First-principles data

Formula & Space group & System & Functional & Remark & Result & lab value \\
\hline
monoclinic Fe$_{3}$Co$_{2}$Ni$_{2}$ & No. 8 & under biaxial strain of +4.5% in the (010) plane & PBEsol & - & lattice constant a 8.771 Å; lattice constant b 3.818 Å; lattice constant c 4.815 Å; density 8.341 g/cm³; mean distance to the nearest neighbour 2.375 Å; shortest distance from Ni to its first shell of neighbours 2.374 Å & - \\
tetragonal ordered In$_{0.5}$Al$_{0.5}$P & No. 115 & -0.5% axial strain in the [110] direction & PET-OMAD-S+D3(BJ) (machine-learned potential) & - & volume 22.1 Å³ per atom & - \\
cubic Li$_{2}$CuBi & No. 225 & - & PET-MAD-S 1.6 (machine-learned potential) & - & volume 16.8 Å³ per atom & - \\
tetragonal BeZnO$_{2}$ & No. 122 & - & PBE & - & hole mass (harmonic mean over directions) 1.018 m_e & - \\
Pb4Al2TaNbO12 & I4/mmm & - & r2SCAN+rVV10 & doubtful & electron effective mass 0.44 electron masses & - \\
α-Mg & - & under biaxial strain of +1.5% in the (10-10) plane & PET-OMAD-S (machine-learned potential) & - & energy relative to the unstrained cell 2.018 meV/atom; mean in-plane stress, positive in tension 0.947 GPa & - \\
MnPO4 & Cmcm & - & PBE & - & volume 11.2 Å³ per atom & - \\
trigonal SnPt$_{2}$S$_{6}$ & No. 162 & under biaxial strain of -1% in the (0001) plane & HSE06@PBE & - & calculated band gap 1.68 eV & - \\
monoclinic PbSi$_{2}$ & No. 12 & - & PBE & - & volume 26.5 Å³ per atom & - \\
tetragonal ordered Hf$_{0.75}$Zr$_{0.25}$O$_{2}$ & No. 121 & at the lattice parameters of Hf$_{3}$TiO$_{8}$ & rVV10+U & doubtful & hole mass (harmonic mean over directions) 1.262 m_e & - \\
tetragonal SrAuSi$_{3}$ & No. 107 & (001) in-plane biaxial strain of +2.25%, no out-of-plane cell relaxation & PBEsol & - & lowest optical phonon at the zone centre (negative if imaginary) 95.66 cm⁻¹ & - \\
trigonal B$_{2}$AlN$_{3}$ & No. 156 & - & SCAN & doubtful: it includes the strain energy of another functional's geometry & formation energy -1.15 eV per atom & - \\
rhombohedral Li$_{3}$Fe$_{3}$TeO$_{8}$ & No. 166 & +1.6% axial strain along [0001] at fixed cross-section & r2SCAN+rVV10 & - & magnetic moment 0.87 μB per atom & - \\
Pb2HfTiO6 & Imm2 & - & HSE06 & - & calculated smallest direct gap 4.272 eV & - \\
tetragonal KBiGe$_{2}$O$_{6}$ & No. 121 & - & PBEsol & - & formation energy -1.56 eV per atom & - \\
GaB5P3As3 & P3m1 & +1% uniaxial strain along [0001] & PBEsol & - & calculated band gap 0.00 eV & - \\
tetragonal BaSnO$_{2}$ & No. 99 & - & r2SCAN+rVV10 & - & hole mass (harmonic mean over directions) 0.712 m_e; shear modulus (Hill average) 30.57 GPa; Young's modulus (Hill average) 78.74 GPa; elastic constant C11 112.6 GPa; elastic constant C12 91.24 GPa & - \\
RuSi2 & Fm-3m & on the lattice of CoSi2 & PBEsol & - & density of states within about 0.2 eV of the Fermi level 0.611 states/eV per atom & - \\
orthorhombic Pt$_{4}$V$_{2}$Nb$_{2}$O$_{13}$ & No. 44 & - & PBE+U & - & lattice constant a 5.992 Å; lattice constant b 9.468 Å; lattice constant c 12.02 Å & - \\
orthorhombic InGa$_{2}$Sb$_{3}$ & No. 44 & (001) in-plane biaxial strain of +2%, no out-of-plane cell relaxation & PBEsol & - & mean distance to the nearest neighbour 2.708 Å; shortest distance from Sb to its first shell of neighbours 2.684 Å; longest distance from Sb to its first shell of neighbours 2.857 Å & - \\
HfSiO4 & P-4m2 & - & MACE-MPA-0 (machine-learned potential) & - & volume 10.7 Å³ per atom & HfSiO4 (I41/amd): volume 10.73 Å³/atom (diffraction) \\
L12 Fe$_{3}$Pd & - & - & LDA & - & density of states within about 0.2 eV of the Fermi level 1.733 states/eV per atom; mean Fermi velocity 2.548 10⁵ m/s; spin polarisation near the Fermi level 33.08 %; largest spin moment on one atom 1.784 μB & - \\
AgCuO & Cmme & +1% uniaxial strain along [001] & PBEsol & - & calculated band gap 0.25 eV & - \\
cubic TiSi & No. 221 & - & PBEsol & - & density 4.323 g/cm³; mean distance to the nearest neighbour 2.666 Å; lattice constant a 3.078 Å; shortest distance from Ti to another atom 2.666 Å & TiSi (orthorhombic, Pnma): density 4.34 g/cm³ (printed as specific gravity) \\